Computed values

r2SCAN+rVV10 predicts that K2NbOBr4 (P4mm, no. 99) has a calculated band-gap energy of 1.25 eV. r2SCAN predicts that Ho2RuGa (P4/mmm, no. 123) (remark: 4f levels left out) has a calculated band-gap energy of 0.00 eV. r2SCAN gives Mn2RhPd (Fm-3m, no. 225) a calculated band-gap energy of 0.00 eV. DD-r2SCANH with spin-orbit coupling predicts that LaTiTaO6 (P312, no. 149) has a calculated band-gap energy of 5.94 eV. HSE06 predicts that TlGeIBr2 (Cm) has a calculated band-gap energy of 1.04 eV. r2SCAN gives Sr2AuN (Cmcm) a calculated band-gap energy of 0.00 eV. r2SCAN predicts that Ag4TeSe3S4 (P1, no. 1) has a calculated band-gap energy of 1.13 eV. r2SCAN+rVV10 predicts that NaBiSe2 (Fdd2) has a calculated band-gap energy of 1.15 eV. GW (G0W0@r2SCAN) predicts that LaAgCdAs2 (P3m1, no. 156) (start: r²SCAN) has a calculated band-gap energy of 0.82 eV. When Mo3Te3I (R-3) is measured, the band gap is 0 eV (a metal, no gap). HSE06 gives Mo3Te3I (R-3, no. 148) a calculated band-gap energy of 0.00 eV. HSE06 predicts that Cs2TeSe3 (Cm) has a calculated band-gap energy of 1.98 eV. evGW0 predicts that BeSi2CN2 (Cm, no. 8) has a calculated band-gap energy of 3.72 eV. r2SCAN+rVV10 predicts that Li2NbOCl4 (C2/m) has a calculated band-gap energy of 0.99 eV. HSE06+D3 predicts that ZrCl3 (C2/m) has a calculated band-gap energy of 1.14 eV. HSE06 gives BeAs2O6 (C2, no. 5) a calculated band-gap energy of 5.25 eV. r2SCAN predicts that Zr2TcRhSb2 (P-4m2, no. 115) has a calculated band-gap energy of 0.00 eV. HSE06 predicts that LiLa6Al3Se14 (P3) has a calculated band-gap energy of 2.81 eV. r2SCAN gives Cs5GeP3 (P-62m, no. 189) a calculated band-gap energy of 0.17 eV. As measured, BiTaO4 (phase not stated) has a band gap of 2.6 eV. HSE06 predicts that BiTaO4 (C2/c, no. 15) has a calculated band-gap energy of 4.13 eV. HSE06 predicts that Ca4YO4N (I4/mmm, no. 139) has a calculated band-gap energy of 2.01 eV. HSE06 gives LiAlMo2O8 (P2) a calculated band-gap energy of 3.79 eV. r2SCAN predicts that Cu3TaPdTe4 (P-42m, no. 111) has a calculated band-gap energy of 0.76 eV. HSE06 gives Ba2PbHfO6 (R-3, no. 148) a calculated band-gap energy of 3.99 eV. r2SCAN gives Nb3GeC (Cmcm, no. 63) a calculated band-gap energy of 0.00 eV. HSE06 predicts that K2Na4S3 (I4/mmm, no. 139) has a calculated band-gap energy of 3.45 eV. HSE06 predicts that Cd3BeTe4 (P-43m) has a calculated band-gap energy of 2.03 eV. r2SCAN gives ZrNb5 (P4/mmm, no. 123) a calculated band-gap energy of 0.00 eV. Experiment gives HgIn2Se4 (I-4) a band gap of 1.58 eV (experimental column of Table 2). HSE06+D3 predicts that defect chalcopyrite HgIn2Se4 has a calculated band-gap energy of 1.47 eV. HSE06 predicts that BeThO3 (Pm-3m, no. 221) has a calculated band-gap energy of 4.01 eV. DD-r2SCANH with spin-orbit coupling gives cubic CsPbCl3 (Pm-3m, no. 221) a calculated band-gap energy of 2.34 eV. PBE gives CdBr2Cl4 (P2/m, no. 10) a calculated band-gap energy of 1.23 eV. HSE06 predicts that Mg7TaO5N3 (P4mm) has a calculated band-gap energy of 1.99 eV.